How well do first-principles methods describe ErCoSn (Pnma)?

Volume
- calculated, PBE: 19.65 Å³/atom
- calculated, r2SCAN: 20.4 Å³/atom
- lab: 19.81 Å³/atom (diffraction)